Computed values

In the lab, undoped Ag2CO3 (monoclinic, P21/m) shows a band gap of 2.36 eV (powder, UV-vis diffuse reflectance).
Q: What does DFT-r2SCAN give for P on the C site in monoclinic silver(I) carbonate (x_P = 25%)?
A: The theoretical maximum gap around the Fermi energy is 0.367 eV and the theoretical energy separation between the highest filled and lowest empty states is 0.000 eV.

Q: What does r2SCAN+D3(BJ)-ATM give for a neutral vacancy on the Se sublattice (next to 3 K, 1 Sr and 2 Th) in monoclinic K2SrThSe4 (No. 10) (32-atom cell, μi = μi(pure element))?
A: The E_form is 5.22 eV.

Task: estimate the DFT-HSE06 result for a (10-10)-oriented surface of rhombohedral Sc4RhPd2Ga (No. 166) (film 5.3 angstroms in thickness) (remark: doubtful: it includes the strain energy of another functional's geometry).
Answer: E_surf 1.50 J m⁻²

Q: What does DFT-PBEsol give for a film, in (100) orientation, of VPd2 (roughly 12 Å in thickness, outermost Pd sites occupied by Ni)?
A: The DOS near EF (about ±0.2 eV) is 1.018 states/eV per atom.

Experiment gives Cs2SO3 (phase not stated) a formation enthalpy of -1134.7 kJ/mol (single crystal, 298 K).
Q: What does DFT-HSE06 give for trigonal Cs2SO3 (No. 164)?
A: The formation energy per atom is -1.78 eV/atom.

Q: What does DFT-PBEsol give for a neutral vacancy on the Y sublattice (site 3 of 3) in monoclinic Y6TaNbO14 (No. 12) (44-atom supercell) (remark: doubtful: the moment doesn't fit the electron count, so bands are partly filled on this k-mesh)?
A: The net spin magnetic moment per cell is 2.748 μB and the highest spin magnetic moment among all atomic sites is 0.686 μB.

Task: estimate the r2SCAN+D3(BJ) result for a neutral vacancy on the Pb sublattice in trigonal La2PbCl2 (No. 164) (30-atom supercell).
Answer: avg. 1NN radial relaxation around the defect (+ outward, − inward) 0.139 Å and largest atomic shift in the host crystal 0.175 Å

Q: What does DFT-r2SCAN give for Sb on the P site (site 2 of 2) in monoclinic iridium diphosphide (No. 14) (x_Sb = 3.12%)?
A: The a is 5.802 Å, the lattice constant b is 5.833 Å, the lattice constant c is 5.895 Å, the average bond length at the dopant site (4 nearest neighbors) is 2.514 Å and the per-atom volume change ΔV/V0 is 1.378 %.